CdTiCl6, Hf(Ti) center in a sheet, 1 in 4 by LDA (remark: doubtful: it includes the strain energy of another functional's geometry) → substitution energy -1.55 eV
Ta3Nb3As5P (No. 8) by PET-OMat-S (machine-learned potential) → isotropic shear modulus μ (Hill approximation) 93.83 GPa, isotropic Young's modulus in the Voigt–Reuss–Hill (VRH) scheme 238.3 GPa, maximum phonon frequency at Γ (simulation cell) 352.2 cm^-1, TaNbP2–TaNbAs2 mixing energy (Cm endmembers as reference) 3.833 meV per atom, Voigt-Reuss-Hill Poisson ratio ν_VRH 0.270, polycrystalline longitudinal sound velocity 5.533 km s⁻¹
NbPtSSe3 (No. 156), V(Nb) (q = 0) center, 24-atom cell by PBE+D3(BJ) → electronic DOS in a window of about ±0.4 eV centered on the Fermi energy 0.364 states/eV per atom
TiNiGe2 (010) surface (No. 31), 11.5 Å film by PBEsol → calculated E_g 0.00 eV
B-Ta2O5 by HSE06@PBE → calculated largest gap near E_F 5.009 eV, calculated HOMO-LUMO gap 5.009 eV [observed: Ta2O5 (phase not stated): band gap = 4.0 eV (n-type)]
Zr2CoFeIn (Cmmm) by PBE → net magnetic moment μ 0.30 Bohr magnetons per atom
HfTeSe (P3m1) by PBE → electronic DOS in a window of about ±0.4 eV centered on the Fermi energy 0.209 states/eV per atom
CoCu2Ti (110) surface (No. 99), 4.3 Å film by EAM (force field) → surface energy 1.63 J/m^2
BiSbSe3, ultrathin sheet by HSE06@PBE → EA 4.84 eV
Al2AsBi (11-20) surface (No. 160), 4.2 Å film by PBEsol → ionization potential 5.13 eV
NbVO5 (No. 9), Cl(O) center (site 5 of 5), 1 in 20 by r2SCAN → net spin magnetic moment per cell 1 μ_B, maximum atom-resolved spin moment 0.555 μ_B
rutile RhO2 by r2SCAN → a-axis lattice constant 4.489 Å, unit-cell parameter c 3.092 Å [observed: a = 4.487, c = 3.089 Å (powder X-ray diffraction)]